formula, symmetry, case, functional, remark, result, measured
rhombohedral Pb2ZrHfO6, R3m, uniaxial [0001] strain of +1.6%, DFT (LDA), -, volume 14.1 Å³ per atom, -
CuInSn2P4, I-4, -, PET-OMAD-S (machine-learned potential), -, lowest optical phonon at the zone centre (negative if imaginary) 70.87 cm⁻¹, -
tetragonal Sc3V3Tl2C2, P-4m2, -, DFT-PBE, -, density of states within about 0.2 eV of the Fermi level 0.557 states/eV per atom; spin polarisation near the Fermi level -6.55 %; largest spin moment on one atom 1.073 μB, -
diamond (C), -, under biaxial strain of -1.5% in the (001) plane, DFT-PBE, -, mean electronic relative permittivity 5.714; long-wavelength refractive index (mean over directions) 2.390; birefringence (extraordinary less ordinary index) 0.044, "unstrained C (diamond, Fd-3m): electronic permittivity = 5.7 (from n squared), refractive index = 2.417 (average index); unstrained C (graphite, P63/mmc): size of the birefringence = 0.5 (single crystal)"
fluorite-type CoSi2, Fm-3m, -1.2% biaxial strain in the (001) plane, PW91, -, volume 12.7 Å³ per atom, unstrained CoSi2 (Fm-3m): volume = 12.87 Å³/atom (diffraction)
rock-salt SnS, Fm-3m, -, DFT-r2SCAN, -, longitudinal speed of sound in a polycrystal 4.555 km/s; transverse speed of sound in a polycrystal 2.578 km/s; elastic Debye temperature 294.6 K, "SnS (Pnma): longitudinal speed of sound = 3715 m/s (ultrasonic pulse echo), transverse speed of sound = 1701 m/s (ultrasonic pulse echo); SnS (orthorhombic, Pnma): Debye temperature = 270 K (80 K)"
HgMg3S4, Pm, at 4.5 GPa, DFT-PBEsol, -, volume 21.7 Å³ per atom, -
Ga3Al3NSb5, Pmm2, -, PET-OMAD-S (machine-learned potential), -, formation energy 0.03 eV per atom, -
rhombohedral Ga5P2As3, R3m, -, GFN1-xTB (tight binding), -, volume 23.4 Å³ per atom, -
monoclinic ZrTa5C6, P2/m, under biaxial strain of -3% in the (001) plane, DFT-PBEsol, -, "density of states within about 0.4 eV of the Fermi level 0.309 states/eV per atom; energy relative to the unstrained cell 42.47 meV/atom; mean in-plane stress, positive in tension -21.10 GPa", -
half-Heusler LaPtBi, F-43m, -, DFT-r2SCAN, -, volume 27.8 Å³ per atom, -
B1 ZnS, -, -, PBE+D3(BJ), without LO-TO splitting, highest zone-center phonon 114 cm⁻¹, ZnS (F-43m): highest zone-centre phonon = 276.9 cm⁻¹ (inelastic neutron scattering at room temperature)